{"formula": "La-doped rutile TiO₂ with 2 La replacing Ti and 1 O vacancy per 8 formula units", "case": "(001) film, +2% biaxial misfit strain, most stable of the configurations tested, P1 phase, ideal rutile frame with a ≤ b", "xc": "r2SCAN+rVV10", "remark": "not checked against measurements; the rutile cell is partly reconstructed", "a-axis length [Å]": 5.103, "b-axis length [Å]": 5.165, "unit-cell dimension c [Å]": 3.051, "volume per formula unit [Å3]": 39.17, "largest deviation of α, β or γ from 90° [°]": 11.9}
{"formula": "h-BN-like AlN with 25% Y substitution on the cation sublattice, layers constrained to be planar", "case": "zero pressure, one Al₃₆Y₁₂N₄₈ SQS", "xc": "LDA", "remark": "not checked against measurements", "cell length a [Å]": 3.438, "cell length c [Å]": 4.403}
{"formula": "wurtzite AlN co-doped with Zn (12.5% of cation sites) and Zr (12.5% of cation sites)", "case": "zero pressure, one Al₃₆Zn₆Zr₆N₄₈ SQS", "xc": "LDA", "remark": "not checked against measurements", "cell length a [Å]": 3.179, "cell length c [Å]": 4.973}
{"formula": "Si-doped wurtzite Al₀.₇₅Sc₀.₂₅N with Si on 6.25% of cation sites and charge-compensating vacancies on 2.08% of cation sites", "case": "(0001) layer biaxially strained by -2%, one Al₃₂Sc₁₂Si₃N₄₈ quasirandom cell, no configurational averaging", "xc": "r2SCAN", "remark": "not checked against measurements", "cell length a [Å]": 3.151, "cell length c [Å]": 5.096}
{"formula": "180° domain boundary on (101̄0) in wurtzite Zn₀.₈₃₃Cd₀.₁₆₇O", "case": "IDB*-type inversion domain wall (zigzag), one random occupation of a 216-site cell", "xc": "r2SCAN+rVV10", "single-domain lattice parameter a [Å]": 3.285, "c-axis lattice parameter (single domain) [Å]": 5.279}
{"formula": "Sc-doped wurtzite GaN with Sc on 16.7% of cation sites", "case": "(0001) layer biaxially strained by 0%, one Ga₄₀Sc₈N₄₈ quasirandom cell, no configurational averaging", "xc": "PBEsol", "remark": "not checked against measurements", "cell length a [Å]": 3.238, "cell length c [Å]": 5.203}
{"formula": "wurtzite Al0.75Sc0.25N with La on 8.33% of the cation sites", "case": "(0001) film at -2% biaxial strain, one quasi-random Al32Sc12La4N48 cell", "xc": "r2SCAN+rVV10", "remark": "not checked against measurements", "cell length a [Å]": 3.226, "cell length c [Å]": 5.192}
{"formula": "layered Ruddlesden-Popper perovskite Sr₃Ti₂O₇", "case": "(001) film at -2% biaxial strain, space group Ccce, the ideal Ruddlesden-Popper cell's axes a ≤ b", "xc": "PBEsol", "remark": "not checked against measurements", "a-axis length [Å]": 3.809, "b-axis length [Å]": 3.809, "unit-cell dimension c [Å]": 20.573, "volume per formula unit [Å3]": 149.21, "mean metal–anion–metal bridging angle between octahedra [°]": 171.8}
{"formula": "polar o-ZrO₂ co-doped on the cation sublattice with Mg (3.12%) and Mo (3.12%)", "case": "zero pressure, one Zr₃₀MgMoO₆₄ SQS", "xc": "HSE06", "remark": "not checked against measurements", "cell length a [Å]": 5.296, "b-axis lattice constant [Å]": 5.052, "cell length c [Å]": 5.084}
{"formula": "wurtzite Al₀.₆₇Sc₀.₃₃N with Mg on 6.25% of the cation sites and compensating vacancies on 2.08% of the N sites", "case": "zero pressure, one Al₂₉Sc₁₆Mg₃N₄₇ SQS", "xc": "HSE06", "remark": "not checked against measurements", "cell length a [Å]": 3.291, "cell length c [Å]": 4.983}
{"formula": "anatase-phase TiO₂ in which hafnium replaces 1 of the titanium atoms in 8 formula units", "case": "(001) film at +2% biaxial strain, space group P2, the ideal anatase cell's axes a ≤ b", "xc": "r2SCAN+rVV10", "remark": "not checked against measurements", "a-axis length [Å]": 3.876, "b-axis length [Å]": 3.876, "unit-cell dimension c [Å]": 9.421, "volume per formula unit [Å3]": 35.38, "largest deviation of α, β or γ from 90° [°]": 0.2}
{"formula": "wurtzite GaN with Ca on 16.7% of the cation sites and Sn on 16.7% of the cation sites", "case": "stress-free, one quasi-random Ga32Ca8Sn8N48 cell", "xc": "LDA", "remark": "not checked against measurements", "cell length a [Å]": 3.301, "cell length c [Å]": 5.309}
{"formula": "(001)-oriented SrTiO₃/SrSnO₃ perovskite superlattice", "case": "cation planes per layer: 1 and 1, stress: zero, space group: P1, axes: pseudocubic with a ≤ b", "xc": "LDA", "remark": "not checked against measurements; its symmetry isn't settled", "a-axis length [Å]": 3.906, "b-axis length [Å]": 3.919, "unit-cell dimension c [Å]": 3.958, "volume per formula unit [Å3]": 60.60, "mean metal–anion–metal bridging angle between octahedra [°]": 164.4, "largest deviation of α, β or γ from 90° [°]": 0.3}
{"formula": "rock-salt phase of Al₀.₇₅Sc₀.₂₅N containing 4.17 at.% Be (cation basis) and 4.17 at.% O (anion basis)", "case": "zero pressure, one Al₃₄Sc₁₂Be₂N₄₆O₂ SQS", "xc": "r2SCAN+rVV10", "remark": "not checked against measurements", "cell length a [Å]": 4.168}
{"formula": "Ti-doped wurtzite ZnO with Ti on 2.08% of cation sites and charge-compensating vacancies on 2.08% of cation sites", "case": "zero pressure, one Zn₄₆TiO₄₈ SQS", "xc": "r2SCAN+rVV10", "remark": "not checked against measurements", "cell length a [Å]": 3.229, "cell length c [Å]": 5.195}
{"formula": "Li2AgPb", "sg": "F-43m", "xc": "RPBE", "cell length a [Å]": 6.866, "experiment": "a = 6.678 Å (diffraction)"}
{"formula": "Li3Pd", "sg": "Fm-3m", "xc": "PBEsol", "cell length a [Å]": 6.101, "experiment": "a = 6.187 Å (diffraction)"}
{"formula": "wurtzite ZnO with Ca on 8.33% of the cation sites", "case": "(0001) film at -3% biaxial strain, one quasi-random Zn44Ca4O48 cell", "xc": "LDA", "remark": "not checked against measurements", "cell length a [Å]": 3.134, "cell length c [Å]": 5.340}
{"formula": "gamma TiAl", "xc": "RPBE", "cell length a [Å]": 2.8462, "cell length c [Å]": 4.1058, "experiment": "TiAl (tetragonal P4/mmm): a = 2.826, c = 4.074 Å (phase in multiphase Dy-doped Ti-Al alloy, XRD Rietveld refinement)"}
{"formula": "orthorhombic HfVP", "sg": "Pnma", "case": "short axis b, intermediate axis a, long axis c", "xc": "r2SCAN", "cell length a [Å]": 6.556, "cell length b [Å]": 3.468, "cell length c [Å]": 7.838}
{"formula": "wurtzite AlN with Y on 8.33% of the cation sites, with the dopants filling adjacent basal planes in turn", "case": "stress-free, Al44Y4N48 cell", "xc": "r2SCAN", "remark": "not checked against measurements", "cell length a [Å]": 3.163, "cell length c [Å]": 5.060}
{"formula": "wurtzite Al0.75Sc0.25N with Mg on 12.5% of the cation sites and compensating vacancies on 4.17% of the N sites", "case": "stress-free, one quasi-random Al30Sc12Mg6N46 cell", "xc": "PBEsol", "remark": "not checked against measurements", "cell length a [Å]": 3.279, "cell length c [Å]": 4.984}
{"formula": "perovskite compound LaAlO₃", "case": "(001) film, -2% epitaxial strain, I4/mcm structure, pseudocubic cell with a ≤ b", "xc": "LDA", "remark": "not checked against measurements", "a-axis length [Å]": 3.673, "b-axis length [Å]": 3.673, "unit-cell dimension c [Å]": 3.819, "volume per formula unit [Å3]": 51.53, "mean metal–anion–metal bridging angle between octahedra [°]": 170.6}
{"formula": "Ga/Ta co-substituted anatase TiO₂ with 1 Ga and 1 Ta on the Ti sublattice per 8 f.u.", "case": "lowest-energy configuration in the search, zero-stress geometry, symmetry P4̄2m, a ≤ b along the parent anatase axes", "xc": "r2SCAN+rVV10", "remark": "not checked against measurements", "a-axis length [Å]": 3.778, "b-axis length [Å]": 3.778, "unit-cell dimension c [Å]": 9.669, "volume per formula unit [Å3]": 34.51}